Calculated properties

In experiments on unstrained Cu2SiS3 (Cc), the band gap is 2.56 eV (powder). TM gives Cu2SiS3 [Imm2] (same cell size and shape as Cu2GeS3) a theoretical direct band gap of 0.197 eV. HSE06@PBE gives MgCdSSe [P3m1] (external pressure of 1.5 GPa) a theoretical direct band gap of 2.754 eV. r2SCAN meta-GGA gives ZnCd2C3N6 [C2/m] (+1% biaxial strain in the (010) plane) a theoretical direct band gap of 2.804 eV. DD-RSH-CAM predicts that Ge3O4 [P21/c] (uniaxial strain ε = -0.75% along [001]) has a theoretical direct band gap of 3.999 eV. As measured, La2O3 (C-form, Ia-3) has an optical gap of 5.6 eV (film, onset of strong absorption, UV absorption edge). DD-PBE0 predicts that hexagonal lanthanum oxide has a theoretical direct band gap of 5.840 eV. HSE06 hybrid DFT gives AgCuCdSiTe4 [I-4] a theoretical direct band gap of 1.163 eV. When unstrained CrSi2 (P6222) is measured, the smallest direct gap is 0.67 eV (optical absorption). revM11 gives hexagonal chromium disilicide (-0.5% biaxial strain parallel to (0001)) a theoretical direct band gap of 6.312 eV. DFT (PBEsol) gives MgLu2SiO6 [I4/m] a theoretical direct band gap of 3.981 eV.